CdZnSSe in Cm, +3% biaxial strain in the (010) plane, other dimensions held; HSE06@PBE; computed smallest direct gap 1.575 eV [experiment: Cd0.5Zn0.5S0.5Se0.5 (wurtzite, P63mc): band gap = 2.43 eV (film, 300 K, optical transmission)]
LaScO3 in P3m1, No. 156, constrained to the LaYO3 lattice; GW (G₀W₀@PBE); computed smallest direct gap 5.127 eV [experiment: unstrained LaScO3 (Pnma): band gap = 6.0 eV (onset of optical conductivity)]
rhombohedral GeSe in R3m; HSE; computed smallest direct gap 0.691 eV [experiment: GeSe (orthorhombic layered, Pnma): smallest direct gap = 1.21 eV (300 K, photoreflectance)]
ordered Ge0.25Si0.75 in R3m, No. 160; GGA-PBEsol; computed smallest direct gap 1.062 eV
ordered Sn0.125Si0.875C in R3m, No. 160, under biaxial strain of -1% in the (0001) plane; GFN1-xTB (tight binding); computed smallest direct gap 2.449 eV
HfGeO4 in Cmmm, on the lattice of HfSnO4; HSE06@PBE; computed smallest direct gap 2.215 eV
BiSbSeTe2, two-dimensional (2D) nanosheet, uniaxial ΔL/L_0 = +0.8% along the in-plane direction orthogonal to a shortest lattice vector; GGA-PBE; computed smallest direct gap 1.022 eV
HfSi6C7 in R3m; HSE; computed smallest direct gap 2.041 eV